{"compound": "Zn4Pd2GaAl", "space_group": "P-6m2", "method": "PET-OMat-S (machine-learned potential)", "wavenumber of the lowest-lying optical phonon at the Brillouin zone centre (negative if imaginary) [cm^-1]": 48.94}
{"compound": "Ag2Mg3Pt", "space_group": "P4/mmm", "method": "r²SCAN", "theoretical Eg [eV]": 0.00}
{"compound": "Ni3PdSn3", "space_group": "Cm", "method": "r²SCAN", "ρ_calc [g/cm3]": 9.145, "mean nearest-neighbor separation [Å]": 2.530, "a-axis length [Å]": 12.00, "b lattice parameter [Å]": 4.077, "lattice parameter c [Å]": 5.036, "β (conventional cell) [°]": 109.8}
{"compound": "GeHfO3", "space_group": "Pm-3m", "method": "HSE", "theoretical direct gap Eg,dir [eV]": 2.861}
{"compound": "MgHgSn2As4", "space_group": "I-4", "method": "MACE-MPA-0 (machine-learned potential)", "wavenumber of the lowest-lying optical phonon at the Brillouin zone centre (negative if imaginary) [cm^-1]": 19.60}
{"compound": "Mn2PbAl", "space_group": "P4/mmm", "method": "PBEsol+SOC", "remark": "doubtful: the cells may differ in a second way, such as a distortion that only some of them made, so their differences needn't come from the stated change", "net magnetization [Bohr magnetons per atom]": 1.48}
{"compound": "InSr", "space_group": "P63/mmc", "method": "LDA", "remark": "doubtful", "average DOS within approximately ±0.2 eV of the Fermi level [states/eV per atom]": 0.646}
{"compound": "InAl3Sb4", "space_group": "Fmmm", "method": "r²SCAN", "B0 [GPa]": 64}
{"compound": "CuO4SnZn2", "space_group": "Pmm2", "method": "MACE-MPA-0 (machine-learned potential)", "remark": "without LO-TO splitting", "top zone-centre optical mode [cm^-1]": 483}
{"compound": "GeSiY", "space_group": "P6/mmm", "method": "r²SCAN+SOC", "average volume per atom [Å3/atom]": 20.4}
{"compound": "AgO7ScV2", "space_group": "C2", "system": "-1.6% uniaxial strain along [100]", "method": "PET-OMat-S (machine-learned potential)", "average volume per atom [Å3/atom]": 14.3}
{"compound": "Co3V4O6F6", "space_group": "C2", "method": "PBE+U", "formation energy [eV atom⁻¹]": -2.17}
{"compound": "O3Sc2", "space_group": "P63/mmc", "lab value": "O3Sc2 (Ia-3): shear modulus 90.5 GPa (on a polycrystal), Young's modulus 225 GPa (ceramic)", "method": "r²SCAN", "G_Hill [GPa]": 73.04, "Hill-averaged Young's modulus [GPa]": 192.4, "elastic stiffness c11 [GPa]": 291.0, "elastic stiffness c12 [GPa]": 177.1, "elastic stiffness c13 [GPa]": 102.9}
{"compound": "Pb4SSeTe2", "space_group": "C2/m", "method": "GGA-PBEsol", "formation energy [eV atom⁻¹]": -0.45}
{"compound": "alpha-N", "space_group": "Pa-3", "system": "started as P213", "method": "PET-MAD-S 1.6+D3(BJ) (machine-learned potential)", "total-energy difference E − E_R-3c [meV atom⁻¹]": 0.70}
{"compound": "InN2Sc", "space_group": "P-3m1", "system": "on the lattice of GaScN2", "method": "r²SCANh", "theoretical Eg [eV]": 2.74}
{"compound": "Cd3Cu3S3Se2Te", "space_group": "Cm", "method": "r²SCAN", "average DOS within approximately ±0.4 eV of the Fermi level [states/eV per atom]": 0.515}
{"compound": "ζ′-Au5Sn", "lab value": "volume 17.88 Å³/atom (diffraction)", "method": "GGA-PBEsol", "average volume per atom [Å3/atom]": 17.9}
{"compound": "RhAl2Cu2", "space_group": "P4/m", "system": "-0.5% biaxial strain in the (001) plane", "method": "GGA-PBEsol", "theoretical Eg [eV]": 0.00}
{"compound": "AsMnSr", "space_group": "P4/nmm", "system": "at 4.5 GPa", "method": "r²SCAN", "remark": "doubtful: the cell isn't fully relaxed", "average volume per atom [Å3/atom]": 21.7}
{"compound": "Cl3KNi", "space_group": "Pm-3m", "method": "SevenNet-l3i5 (machine-learned potential)", "remark": "not the ground state", "G_Hill [GPa]": 22.65, "Hill-averaged Young's modulus [GPa]": 56.57, "elastic stiffness c11 [GPa]": 77.51, "elastic stiffness c12 [GPa]": 17.58, "elastic stiffness c44 [GPa]": 18.75, "Poisson's ratio from the Hill-averaged bulk and shear moduli": 0.249}
{"compound": "vacancy-ordered double perovskite Cl6Cs2Pt", "space_group": "Fm-3m", "system": "+0.8% uniaxial strain along [110]", "method": "WC", "remark": "doubtful", "reciprocal of the direction-averaged inverse hole effective mass [m_e]": 3.228}
{"compound": "Cl3CoLi", "space_group": "Cmc21", "system": "spins alternating (001) planes", "method": "r²SCAN+rVV10", "theoretical Eg [eV]": 1.61}
{"compound": "CdRu4Y6Zn", "space_group": "P4/mmm", "system": "at 3 GPa", "method": "r²SCAN", "a-axis length [Å]": 3.405, "lattice parameter c [Å]": 42.44, "ρ_calc [g/cm3]": 7.528, "mean nearest-neighbor separation [Å]": 2.940, "minimum first-shell distance around Ru [Å]": 2.880, "maximum first-shell bond length around ruthenium [Å]": 2.963}
{"compound": "C7H5N", "space_group": "Pc", "method": "rVV10", "theoretical Eg [eV]": 3.35}
{"compound": "gamma′-AlCu3", "method": "OFR2", "average DOS within approximately ±0.2 eV of the Fermi level [states/eV per atom]": 0.318}
{"compound": "Ag2Pd5Se", "space_group": "I4mm", "method": "PET-OMat-S (machine-learned potential)", "wavenumber of the lowest-lying optical phonon at the Brillouin zone centre (negative if imaginary) [cm^-1]": 38.85}
{"compound": "Mg2S3Sn", "space_group": "P3m1", "method": "PET-OMat-S (machine-learned potential)", "wavenumber of the lowest-lying optical phonon at the Brillouin zone centre (negative if imaginary) [cm^-1]": 19.59}
{"compound": "Cu2Te", "space_group": "C2/m", "method": "rVV10", "average DOS within approximately ±0.2 eV of the Fermi level [states/eV per atom]": 0.259, "G_Hill [GPa]": 19.08, "Hill-averaged Young's modulus [GPa]": 49.41, "Poisson's ratio from the Hill-averaged bulk and shear moduli": 0.295}
{"compound": "BaAlTe2F", "space_group": "P4/mmm", "method": "HSE", "average DOS within approximately ±0.2 eV of the Fermi level [states/eV per atom]": 0.148}
{"compound": "Cu2ZnGeTe4", "space_group": "I-42m", "method": "r²SCAN", "average volume per atom [Å3/atom]": 27.2}
{"compound": "NiO8Sb2Ti", "space_group": "Cmmm", "method": "SevenNet-0 (machine-learned potential)", "average volume per atom [Å3/atom]": 11.4}